{"compound": "monoclinic In1 N6 Sc4 Y1", "space_group": "Cm, #8", "method": "PBEsol", "average volume per atom [Å³/atom]": 12.0}
{"compound": "trigonal Cd1 Mg2 O4 Zn1", "space_group": "P3m1, #156", "system": "biaxially strained by +2.4% in the (11-20) plane", "method": "PBEsol", "computed min. direct gap [eV]": 0.631}
{"compound": "monoclinic Ge4 Ni3 Pt1", "space_group": "Pm, #6", "system": "biaxially strained by +1% in the (100) plane", "method": "PBE", "average volume per atom [Å³/atom]": 14.7}
{"compound": "monoclinic Cd1 O7 Si2 Sn1", "space_group": "C2, #5", "method": "HSE06@PBE", "computed min. direct gap [eV]": 4.841}
{"compound": "tetragonal Al1 La2 Ni1 O6", "space_group": "P4/mmm, #123", "system": "biaxially strained by -0.5% in the (001) plane", "method": "RPBE", "density of electronic states g(E) within roughly 0.2 eV on either side of the Fermi level [states/eV per atom]": 0.101}
{"compound": "Cu12Sn3Sb", "space_group": "Pmm2", "system": "+1.5% biaxial strain in the (001) plane", "method": "r2SCAN", "lattice parameter a [angstrom]": 5.535, "lattice parameter b [angstrom]": 8.647, "c [angstrom]": 4.758, "density [g/cc]": 9.045, "average nearest-neighbor distance [angstrom]": 2.620, "shortest Cu–neighbor distance in the first coordination shell [angstrom]": 2.588}
{"compound": "tetragonal In1 N3 Sc1 Y1", "space_group": "I4mm, #107", "method": "r2SCAN", "lattice parameter a [angstrom]": 3.329, "c [angstrom]": 14.05, "density [g/cc]": 6.199, "average nearest-neighbor distance [angstrom]": 2.268, "shortest N–neighbor distance in the first coordination shell [angstrom]": 2.248, "longest N–X distance (X = first-shell neighbor) [angstrom]": 2.527}
{"compound": "tetragonal Ba1 Cl1 P1", "space_group": "I4mm, #107", "method": "PET-OMat-S (machine-learned potential)", "remark": "without LO-TO splitting", "ω_max(Γ) [cm-1]": 348}
{"compound": "trigonal Li1 Na1 O4 V2", "space_group": "P-3m1, #164", "system": "at the lattice parameters of NaLiNb2O4", "method": "PET-MAD-S 1.6 (machine-learned potential)", "elastic stiffness coefficient c44 [GPa]": 50.23, "VRH Poisson's ratio": 0.134, "longitudinal wave speed c_L in a polycrystal [km s⁻¹]": 6.729, "transverse wave speed c_T in a polycrystalline solid [km s⁻¹]": 4.374, "θ_D^el [K]": 657.4}
{"compound": "orthorhombic C3 Pb5", "space_group": "Pmm2, #25", "method": "PET-MAD-S 1.6 (machine-learned potential)", "Hill-averaged shear modulus G_H [GPa]": 19.01, "Young's modulus (Voigt–Reuss–Hill average) [GPa]": 51.33}
{"compound": "cubic Co3 Pd1", "space_group": "Fm-3m, #225", "method": "PET-OMat-S (machine-learned potential)", "average volume per atom [Å³/atom]": 12.3}
{"compound": "monoclinic Cl2 Nb1 S2", "space_group": "C2/m, #12", "system": "-0.8% axial strain in the [100] direction", "method": "PBE+D3(BJ)", "average volume per atom [Å³/atom]": 20.9, "measured": "unstrained Cl2 Nb1 S2 (C2/m): volume 21.90 Å³/atom (diffraction)"}
{"compound": "orthorhombic Co1 Ge1 Pt1 Si1", "space_group": "Pmc2_1, #26", "method": "AM05", "computed E_g [eV]": 0.00}
{"compound": "Bi1 Sb3 Se6", "system": "atomically thin sheet", "method": "RPBE", "remark": "doubtful", "conduction band minimum below the vacuum level [eV]": 4.93}
{"compound": "BiSbTe3", "system": "sheet, +3% biaxial strain in its plane", "method": "SCAN", "computed min. direct gap [eV]": 0.922}
{"compound": "ZrSnS4", "system": "sheet, +2.4% uniaxial strain in its plane, at right angles to a shortest lattice vector", "method": "r2SCAN", "conduction band minimum below the vacuum level [eV]": 6.31}
{"compound": "tetragonal Cu4 K3 Mo4 N8 Na1", "space_group": "I-4m2, #119", "system": "4.5 GPa", "method": "RPBE", "density of electronic states g(E) within roughly 0.4 eV on either side of the Fermi level [states/eV per atom]": 0.546}
{"compound": "hexagonal zinc silicon nitride (ZnSiN2)", "space_group": "P-6m2, #187", "method": "LDA", "formation energy per atom [eV per atom]": -0.02}
{"compound": "tetragonal Fe1 La2 O6 Sc1", "space_group": "P4/mmm, #123", "system": "at the lattice parameters of La2FeAlO6", "method": "r2SCAN", "net spin moment [μ_B/atom]": 0.22}
{"compound": "orthorhombic As6 Ca4 Ga2 Gd1", "space_group": "Pbam, #55", "method": "PBE+U", "largest single-site spin moment (m_max) [μ_B]": 6.890}
{"compound": "hexagonal Ge2 Ni6 P1", "space_group": "P-62m, #189", "system": "6 GPa", "method": "PBEsol", "volumetric strain [%]": -2.766}
{"compound": "rhombohedral Ag1 Mo1", "space_group": "R-3m, #166", "method": "PBEsol", "density [g/cc]": 10.69, "average nearest-neighbor distance [angstrom]": 2.738, "lattice parameter a [angstrom]": 2.738, "c [angstrom]": 14.63, "smallest separation between any molybdenum atom and another atom [angstrom]": 2.738}
{"compound": "trigonal Cd1 S2 Zn1", "space_group": "P3m1, #156", "system": "+4.5% biaxial strain parallel to (0001), zero out-of-plane strain", "method": "HSE06@PBE", "computed E_g [eV]": 2.05}
{"compound": "monoclinic Br2 H1 Mg1 Na1", "space_group": "P2/m, #10", "method": "PW91", "CBM effective mass [m_0]": 0.38}
{"compound": "orthorhombic O8 Si3 Sn1", "space_group": "Immm, #71", "system": "-3% biaxial strain parallel to (001), zero out-of-plane strain", "method": "PBEsol", "computed E_g [eV]": 4.08}
{"compound": "tetragonal Cu1 I2 Na1", "space_group": "P4/mmm, #123", "method": "WC", "average volume per atom [Å³/atom]": 26.4}
{"compound": "orthorhombic Co1 Ni4 Si10", "space_group": "Immm, #71", "method": "WC", "remark": "doubtful: the average over energy may be far from the value at the Fermi level itself, and can even change the other way", "density of electronic states g(E) within roughly 0.4 eV on either side of the Fermi level [states/eV per atom]": 0.219}
{"compound": "cubic Au1 Pt7", "space_group": "Fm-3m, #225", "method": "PET-OMAD-S (machine-learned potential)", "average volume per atom [Å³/atom]": 15.2}
{"compound": "alpha-stannous sulfide", "system": "-0.5% axial strain in the [001] direction", "method": "rev-vdW-DF2", "lattice parameter a [angstrom]": 11.36, "lattice parameter b [angstrom]": 4.034, "c [angstrom]": 4.295, "density [g/cc]": 5.089, "average nearest-neighbor distance [angstrom]": 2.646, "shortest S–neighbor distance in the first coordination shell [angstrom]": 2.646, "measured": "SnS (orthorhombic layered, Pnma): a = 3.98, b = 4.33, c = 11.18 Å (on the paper's own axes); unstrained SnS (herzenbergite, Pnma): density 5.197 g/cm³ (calculated from cell, X-ray)"}
{"compound": "rhombohedral Ce1 Zr1", "space_group": "R-3m, #166", "method": "TPSS", "average volume per atom [Å³/atom]": 24.8}
{"compound": "Cl4 Pb1 Sn1", "system": "atomically thin sheet, uniaxial Δa/a_0 = +4% at fixed transverse dimensions, with a the shortest lattice vector", "method": "HSE06@PBE", "conduction band minimum below the vacuum level [eV]": 4.16}
{"compound": "trigonal As2 Ga1 In1", "space_group": "P3m1, #156", "method": "PBEsol", "density [g/cc]": 5.455, "average nearest-neighbor distance [angstrom]": 2.503, "lattice parameter a [angstrom]": 4.143, "c [angstrom]": 6.847, "mean bond length between the As site and its 4 nearest neighbours [angstrom]": 2.549}